- ordered In0.75Al0.25Bi (R3m): r2SCAN+SOC volume 37.3 Å³ per atom
- Co$_{4}$Ni$_{2}$AlIn$_{5}$ intermetallic (I4/mmm): HISS (remark: doubtful: the cells may be in different spin or electronic states, so their differences needn't come from the stated change) volume 14.0 Å³ per atom
- palladium cadmium phosphide (Pd$_{5}$CdP) (P4/mmm): r2SCAN meta-GGA volume 15.5 Å³ per atom
- Cd2GeTe4 (I-4): DFT (PBEsol) volume 31.9 Å³ per atom
- HfZr$_{3}$Hg$_{2}$ intermetallic (P4mm): HSE06 hybrid DFT volume 22.2 Å³ per atom
- CoSn intermetallic (P6$_{3}$/mmc): HSE06 hybrid DFT volume 16.4 Å³ per atom
- lutetium gallium oxide (LuGaO$_{3}$) (R$\bar{3}$c): r2SCAN meta-GGA volume 10.7 Å³ per atom
- LaNbO4 (I41/a): HISS volume 14.0 Å³ per atom; vs observed: LaNbO4 (C2/c): volume 13.95 Å³/atom (diffraction)
- As$_{2}$OS$_{2}$ (P4/nmm): rVV10 volume 17.8 Å³ per atom
- silver copper aluminum telluride (AgCuAl$_{2}$Te$_{4}$) (I$\bar{4}$2m): r2SCAN+rVV10 volume 28.5 Å³ per atom
- BP (P4$_{2}$/mnm): r2SCAN meta-GGA volume 12.3 Å³ per atom; vs observed: BP (F-43m): volume 11.77 Å³/atom (diffraction)
- sodium nickel zinc oxide (Na$_{2}$NiZnO$_{4}$) (P2/m): HISS volume 9.9 Å³ per atom